Simulation summary

When the (001) surface of Gd2S3-type Y2O3 in Pnma (19.2 Å film) is calculated with HSE06 hybrid DFT, the ionization potential is 4.90 eV.

We ran DFT (PBEsol) on the (110) facet of tetragonal B$_{4}$CO$_{4}$ in I-4, no. 82 (slab thickness = 16.1 Å) and found that its ionization potential is 6.94 eV.

We ran HSE12 on the (10-10) facet of trigonal Pb$_{2}$Sn$_{4}$S$_{3}$Se$_{3}$ in P-3m1, no. 164 (slab thickness = 10.8 Å) and found that its ionization potential is 4.94 eV.

When the (010) facet of monoclinic ordered InAs$_{0.2}$Sb$_{0.8}$ in Cm, no. 8 (slab thickness = 6.8 Å) is calculated with HSE06 hybrid DFT, the ionization potential is 5.00 eV.

When the (11-20) facet of trigonal LiMnIrO$_{6}$ in P312, no. 149 (slab thickness = 5.0 Å) is calculated with HSE06 hybrid DFT, the ionization potential is 7.99 eV.

We ran HSE06 hybrid DFT on a slab cut parallel to the (11-20) plane of KNaGe$_{2}$As$_{2}$ (~8 Å thick, outermost Na replaced by In) and found that its ionization potential is 3.55 eV.

When the (010) facet of orthorhombic GeSe in Imm2, no. 44 (slab thickness = 15.8 Å) is calculated with DFT (PBEsol), the ionization potential is 4.96 eV. Measurements on GeSe (orthorhombic (GeS-type, Pnma)) find an ionisation energy of 5.47 eV (photoemission).

When a slab cut parallel to the (11-20) plane of RbBS$_{2}$ (~8 Å thick, outermost Rb replaced by K) is calculated with HSE06 hybrid DFT, the ionization potential is 4.86 eV.

We ran DFT (PBEsol) on a slab cut parallel to the (11-20) plane of MgCu$_{2}$Se$_{2}$ (approximately 8 Å thick, indexed in the ordered unit cell, with S on the outermost Se sites) and found that its ionization potential is 4.85 eV.

We ran DFT (PBEsol) on the (11-20) facet of rhombohedral CuBiS$_{2}$ in R-3m, no. 166 (slab thickness = 4.2 Å) and found that its ionization potential is 5.21 eV.

We ran HSE06 hybrid DFT on a (110) film of SrTcO3 (about 10 Å thick (on the ordered crystal's own axes)) and found that its ionization potential is 4.41 eV.

When the (010) facet of monoclinic Ba$_{2}$Bi$_{2}$O$_{2}$Te$_{3}$ in C2/m, no. 12 (slab thickness = 8.7 Å) is calculated with r2SCAN+D3(BJ), the ionization potential is 4.35 eV.

We ran r2SCAN+rVV10 on the (010) facet of monoclinic Si in P2$_{1}$/m, no. 11 (9.6 Å thick hydrogen-passivated film) and found that its ionization potential is 5.11 eV.

We ran r2SCAN meta-GGA on the (11-20) facet of rhombohedral Ga$_{3}$B$_{2}$NP$_{4}$ in R3m, no. 160 (slab thickness = 6.9 Å) and found that its ionization potential is 5.46 eV.

When the (010) facet of monoclinic Rb$_{2}$P$_{2}$MnS$_{6}$ in P2$_{1}$/c, no. 14 (slab thickness = 18.3 Å) is calculated with DFT (PBEsol), the ionization potential is 3.95 eV.

We ran r2SCAN+rVV10 on an atomically thin sheet of rhombohedral CdBr$_{2}$ in R-3m, no. 166 (4-layer-thick film) and found that its ionization potential is 7.56 eV.